| crystal | symmetry | system | method | remark | result | experimental value |
|---|---|---|---|---|---|---|
| CaO6 | I41/amd | - | r²SCAN | - | formation energy from the elements -0.74 eV atom⁻¹ | - |
| U9Ge2C8 | #139 | - | GGA-PBE | - | formation energy from the elements -0.13 eV atom⁻¹ | - |
| HgAl2O4 | P212121 | - | r²SCAN | - | magnetic moment per atom 0.00 μB per atom | - |
| FeMgSrH5 | #139 | - | r²SCAN | - | V/N 10.0 Å³/atom | - |
| Cs2CoF5 | I4mm | - | r²SCAN | - | ρ_calc 3.91 g/cc; E_compound − E_competing phases 72 meV atom⁻¹; cohesive energy of the solid 3.92 eV atom⁻¹ | - |
| Li2GeN2 | #164 | - | HSE | - | magnetic moment per atom 0.00 μB per atom | - |
| MoTeSe | #156 | - | r2SCAN+rVV10 | - | V/N 23.1 Å³/atom | - |
| NdMnSbO | P4/nmm | - | r²SCAN | 4f moments left out | largest site-resolved magnetic moment 4.04 μB; spontaneous magnetization 0.00 T; energy of the lowest non-ferromagnetic order relative to the ferromagnetic state -347 meV per magnetic atom | - |
| Pd3Sb | #225 | - | PBEsol, harmonic | - | lowest zone-centre optic phonon wavenumber calculated with PBEsol (negative when imaginary) 131 cm⁻¹; PBEsol maximum zone-center phonon frequency without the nonanalytic term 186 cm⁻¹; lowest phonon frequency at cell-doubling q-points (PBEsol, negative if imaginary) -49 cm⁻¹; most negative phonon frequency (PBEsol, 0 if no imaginary modes) -49 cm⁻¹; ω_max (PBEsol phonons) 197 cm⁻¹ | - |
| K4PdPtTe4 | Pmmm | - | r²SCAN | - | ρ_calc 4.91 g/cc; E_compound − E_competing phases 0 meV atom⁻¹ | - |
| In2Rh3Y | #164 | spin polarisation off | r²SCAN | - | ρ_calc 9.94 g/cc; cohesive energy of the solid 4.92 eV atom⁻¹; Fermi-level density of states 0.30 per eV per atom | - |
| AlFe4CoO8 | #160 | - | r2SCAN+U | - | magnetic moment per atom 1.14 μB per atom | - |
| CoYBN | #129 | - | GGA-PBE | - | ρ_calc 6.32 g/cc; E_compound − E_competing phases -39 meV atom⁻¹; cohesive energy of the solid 6.27 eV atom⁻¹; Fermi-level density of states 0.27 per eV per atom | - |
| Ni3Hf3Sb4 | #220 | compare: mixture | LDA against the same mixture | - | LDA decomposition energy (compound minus competing-phase mixture) -2 meV atom⁻¹ | - |
| Mg2CuLi3Se4 | #121 | - | HSE | - | calculated electronic band gap 2.86 eV | - |
| K6Fe2O5 | Cm | - | r²SCAN | - | ρ_calc 2.75 g/cc; E_compound − E_competing phases 5 meV atom⁻¹; cohesive energy of the solid 3.66 eV atom⁻¹ | - |
| ZnGd2GeO6 | #14 | - | r²SCAN | - | modulus of rigidity (G) 78 GPa; elastic modulus 205 GPa | - |
| DyLiRb2Br6 | #225 | - | HSE | 4f levels left out | calculated minimum direct band gap 5.32 eV | - |
| NaMnTiI7 | P63mc | - | GGA-PBE | - | largest site-resolved magnetic moment 4.15 μB; spontaneous magnetization 0.00 T; energy of the lowest non-ferromagnetic order relative to the ferromagnetic state -3 meV per magnetic atom | - |
| disodium peroxide (Na2O2) | #189 | ion: Na, by: vacancy, directions: 1 | a learned potential (on structures that it relaxed and DFT didn't) | - | Na vacancy migration barrier along the lowest-energy path (machine-learning potential) 0.49 eV | - |
| MgCuKSe2 | #119 | - | r²SCAN | - | calculated electronic band gap 1.74 eV | - |
| Ru3Na6O10 | #1 | - | r²SCAN | - | calculated electronic band gap 0.73 eV | - |
| sodium nickel dioxide (NaNiO2) | #74 | - | r2SCAN+U | the magnetic order is undecided | largest site-resolved magnetic moment 1.56 μB; spontaneous magnetization 0.21 T; absolute DOS spin polarization at E_F 16 % | NaNiO2 (monoclinic Jahn-Teller distorted layered structure, C2/m): ordered moment = 1 μB (powder, for Ni, neutron diffraction) |
| Ca4Cd2AsP3 | Cm | - | HSE | - | calculated electronic band gap 1.91 eV | - |